DFT-PBE run on Ti3WSi4 (Pmm2), -1.5% axial strain in the [001] direction finished: longest Ti–X distance (X = first-shell neighbor) = 3.025 angstrom, ⟨ε_⊥⟩ = 0.538 %
DFT-PBEsol run on ordered PbTe0.25Se0.75 (Pm-3m) (remark: without LO-TO splitting) finished: highest optical phonon frequency at Γ = 105 cm⁻¹
DFT-PBEsol run on In2Ga2AlAs5 (R3m), R3m order with 29% unlike pairs finished: V/N = 25 Å³/atom
DFT-PBEsol run on ordered Sc0.8In0.2N (C2/m), -1% axial strain in the [010] direction finished: direction-averaged hole mass m_h (harmonic mean) = 0.497 m₀, energy difference ΔE with respect to the unstrained lattice = 1.349 meV atom⁻¹, uniaxial tensile stress (negative in compression) = -3.816 GPa
PET-OMAD-S (machine-learned potential) run on W2HgCdO8 (P2) finished: min. optical phonon freq. at Γ (imag. as negative) = 60.57 cm⁻¹
CHGNet 0.3.0 (machine-learned potential) run on vacancy-ordered double perovskite cesium hexachlorotellurate(IV) (Fm-3m), under biaxial strain of -2% in the (001) plane finished: V/N = 35 Å³/atom; vs experiment: unstrained Cs2TeCl6 (Fm-3m): volume = 31.65 Å³/atom (diffraction)
PET-OMat-S+D3(BJ) (machine-learned potential) run on SnGeSSe3 (P3m1) finished: Hill-averaged shear modulus G_H = 19.44 GPa, E_VRH = 50.56 GPa, elastic modulus C11 = 112.0 GPa, elastic modulus C12 = 43.97 GPa, elastic modulus C13 = 16.46 GPa, elastic modulus C33 = 47.86 GPa
DFT-PBE run on InS, sheet, on the lattice of InSe finished: valence band maximum below the vacuum level = 6.1 eV